DFT results

Task: estimate the rMS-RPBEl result for AlBAs2 [P-4m2].
Answer: volume 18.4 Å³/atom

Task: estimate the r2SCAN meta-GGA result for MoAsP [No. 12].
Answer: bulk modulus 161 GPa

Task: estimate the DFT (PBEsol) result for SnHgS<sub>2</sub> [No. 160].
Answer: formation energy -0.24 eV/atom

Q: What does optB88-vdW give for SnMoS4 [Pm]?
A: The formation energy is -0.47 eV/atom.

Q: What does r2SCAN meta-GGA give for Fe<sub>2</sub>RuAl<sub>3</sub> [No. 123] (remark: doubtful: it relaxed to a cell whose proportions differ from the given one's by over 8%)?
A: The lowest optical phonon at the zone centre (negative if imaginary) is 19.92 cm⁻¹.

Task: estimate the DFT (PBEsol) result for SrMg2Zr2O7 [Imm2] (on the lattice of SrMg2Ti2O7) (remark: without LO-TO splitting).
Answer: highest zone-center phonon frequency 903 cm-1

Q: What does DFT (PBEsol) give for MoW<sub>3</sub> [No. 10]?
A: The volume is 15.6 Å³/atom.

Task: estimate the HSE06 hybrid DFT result for silicon carbide (SiC) [No. 156] (+3% uniaxial strain along [11-20], other dimensions held).
Answer: mean distance to the nearest neighbour 1.890 Å, shortest distance from C to its first shell of neighbours 1.889 Å and longest distance from C to its first shell of neighbours 1.914 Å

Task: estimate the HSE06 hybrid DFT result for Pb3ZnSTe2Se [Pm] (-2.4% uniaxial strain along [001]).
Answer: computed smallest direct gap 1.235 eV, energy relative to the unstrained cell 1.544 meV/atom and uniaxial stress, positive in tension -0.666 GPa

Task: estimate the PET-MAD-S 1.6 (machine-learned potential) result for HgBeZn2S2Se2 [P2, monoclinic] (+3% shear strain between [001] and [010]).
Answer: lowest optical phonon at the zone centre (negative if imaginary) 45.24 cm⁻¹

Q: What does HSE06 hybrid DFT give for Hf<sub>8</sub>CN [No. 225] (on the lattice of Ti8CN)?
A: The density of states within about 0.2 eV of the Fermi level is 0.577 states/eV per atom.

Task: estimate the HSE06 hybrid DFT result for BeZn2STe2 [P63mc].
Answer: computed smallest direct gap 1.474 eV

Task: estimate the DFT (PBEsol) result for Zn7S6Se [R3m].
Answer: mean electron effective mass 0.16 m_e

Q: What does PET-OMat-S (machine-learned potential) give for Zr<sub>2</sub>AuGa [No. 123]?
A: The volume is 19.2 Å³/atom.

Q: What does r2SCAN+D3(BJ)-ATM give for Gd2S3-type scandium oxide?
A: The volume is 10.2 Å³/atom.
Measurements on Sc2O3 (Ia-3) find a volume of 11.96 Å³/atom (diffraction).

Q: What does TM give for Sc<sub>6</sub>In<sub>4</sub>GaSn [No. 139]?
A: The volume is 21.3 Å³/atom.